Computed values

## CaF2-type nickel disilicide, +1.5% biaxial strain in the (111) plane
CHGNet 0.3.0 (machine-learned potential) results
atomic volume: 13.0 Å³ per atom
measured: unstrained NiSi2 (Fm-3m): volume = 13.17 Å³/atom (diffraction)

## WMoO₆ [Cmmm, no. 65], at 10 GPa
GGA-PBEsol results
atomic volume: 14.2 Å³ per atom

## CuAl₂ (copper dialuminide) [I4/mmm, no. 139]
GGA-PBE results
atomic volume: 14.7 Å³ per atom
measured: CuAl2 (I4/mcm): volume = 14.96 Å³/atom (diffraction)

## HfW₂TiO₈ [Cmmm, no. 65], +1% uniaxial strain along [001]
SevenNet-l3i5 (machine-learned potential) results
remark: doubtful: it relaxed to a cell whose proportions differ from the given one's by over 8%
atomic volume: 12.0 Å³ per atom

## TiSnO4 [Pnc2], -1.6% uniaxial strain along [010]
GGA-PBEsol results
atomic volume: 11.2 Å³ per atom

## Si3CGe2 [P3m1], +0.75% biaxial strain in the (0001) plane
PET-OMat-S (machine-learned potential) results
atomic volume: 17.9 Å³ per atom

## cubic perovskite CaSnO3 [Pm-3m], at 10 GPa
rigid-ion Morse (force field) results
atomic volume: 12.2 Å³ per atom
measured: CaSnO3 (Pm-3m) at ambient pressure: volume = 10.97 Å³/atom (diffraction)

## Ga₂Si₂O₇ [C2/c, no. 15]
MACE-MPA-0 (machine-learned potential) results
atomic volume: 11.4 Å³ per atom

## Sr₂ZrSnO₆ [Pmm2, no. 25], at 6 GPa
GGA-PBEsol results
atomic volume: 13.3 Å³ per atom

## LiNi2P [P-3c1]
GGA-PBE results
atomic volume: 11.0 Å³ per atom

## Hf₅CuSn₃ [P6₃/mcm, no. 193], -1.2% uniaxial strain along [0001]
PET-MAD-S 1.6 (machine-learned potential) results
atomic volume: 20.1 Å³ per atom

## Ga₄AlSb₅ [I4̄, no. 82]
PET-OMat-S (machine-learned potential) results
atomic volume: 30.1 Å³ per atom